With DFT (PBEsol), we obtain for orthorhombic CaZrO3 (Pnma) a calculated band-gap energy of 4.02 eV.
With rVV10, we obtain for 4H-SnS2 (P63mc) (+0.75% shear strain between [1-100] and [11-20]) a calculated band-gap energy of 0.82 eV. Measurements on unstrained SnS2 (4-layer polytype, P63mc) find a band gap of 2.22 eV (optical absorption).
Calculations on Li$_{2}$NaTaS$_{4}$ (P-42m, tetragonal) with GW (G0W0@HSE06) yield a calculated band-gap energy of 5.92 eV.
With r2SCAN+rVV10, we obtain for HfZr2PbO8 (I-42m) (at 5 GPa) a calculated band-gap energy of 2.72 eV.
With HSE12, we obtain for NbAl (Cmmm, orthorhombic) a calculated band-gap energy of 0.00 eV.
With HSE06 hybrid DFT, we obtain for Ag$_{2}$CdGeSe$_{2}$Te$_{2}$ (C2, monoclinic) (-1% uniaxial strain along [010]) a calculated band-gap energy of 0.72 eV.
With r2SCANh, we obtain for BaSn$_{2}$S$_{3}$ (I4/mmm, tetragonal) a calculated band-gap energy of 0.95 eV.
With HSE06 hybrid DFT, we obtain for MgTa$_{2}$S$_{6}$ (C2/m, monoclinic) a calculated band-gap energy of 2.34 eV.
With GW (G0W0@r2SCAN), we obtain for wurtzite InP (-1.5% biaxial strain in the (10-10) plane) a calculated band-gap energy of 1.52 eV. When InP (P63mc) is measured, the band gap is 1.42 eV (nanostructure, 300 K, photoluminescence).
Calculations on CaBi$_{2}$ZrO$_{6}$ (R3, rhombohedral) (at 4.5 GPa) with r2SCAN0 yield a calculated band-gap energy of 5.24 eV.
With DFT (PBEsol), we obtain for Mg$_{4}$GeTe$_{3}$S$_{2}$ (Cm, monoclinic) (on the lattice of Mg4GeSe3S2) a calculated band-gap energy of 0.37 eV.
Calculations on Zr2Sn2PtS10 (P-3m1) (at 0.5 GPa) with TASK yield a calculated band-gap energy of 1.15 eV.
With HSE06 hybrid DFT, we obtain for In$_{2}$S$_{2}$Se (I4$_{1}$md, tetragonal) a calculated band-gap energy of 2.76 eV.
Calculations on TaSi$_{5}$C$_{4}$Ge$_{2}$ (P3m1, trigonal) with vdW-DF-cx yield a calculated band-gap energy of 0.00 eV.
With evGW0@r2SCAN, we obtain for spinel CdAl$_{2}$O$_{4}$ (+1.5% shear strain between [110] and [001]) a calculated band-gap energy of 5.11 eV.
Calculations on SrCd$_{2}$F$_{6}$ (P-31m, trigonal) with evGW0@r2SCAN yield a calculated band-gap energy of 7.92 eV.
Calculations on lithium niobate-type MgTiO$_{3}$ (+1% biaxial strain in the (10-10) plane) with DD-r2SCANH yield a calculated band-gap energy of 5.83 eV. Experiment gives unstrained MgTiO3 (geikielite, R-3) a band gap of 3.7 eV.
Calculations on MgPb$_{4}$S$_{4}$Se (C2/m, monoclinic) with LC-ωPBE+SOC yield a calculated band-gap energy of 4.37 eV.
With DFT (PBEsol), we obtain for ScGa$_{2}$AlN$_{4}$ (P-42m, tetragonal) (-0.8% biaxial strain in the (100) plane) a calculated band-gap energy of 2.55 eV.
Calculations on LiYS$_{2}$ (P4/mmm, tetragonal) with SCAN0 yield a calculated band-gap energy of 2.20 eV.
Calculations on ordered Si$_{0.5}$Ge$_{0.5}$ (P-6m2, hexagonal) with vdW-DF-cx yield a calculated band-gap energy of 0.31 eV. Measurements on Si0.5Ge0.5 (alloy, amorphous) find an optical gap of 1.43 eV (film, hydrogenated a-Si,Ge:H, about 50 at.% Ge, magnetron sputtered, Tauc plot).
Calculations on stannite Cu$_{2}$ZnSnSe$_{4}$ (+1% biaxial strain in the (110) plane) with HISS yield a calculated band-gap energy of 1.14 eV. When unstrained Cu2ZnSnSe4 (kesterite, I-4) is measured, the band gap is 1.05 eV (300 K, direct).
Calculations on BaCaMo$_{2}$O$_{8}$ (I-4, tetragonal) with DSH yield a calculated band-gap energy of 6.59 eV.
With HISS, we obtain for Nb2CrMn (Fm-3m) (+1% uniaxial strain along [001]) a calculated band-gap energy of 0.00 eV.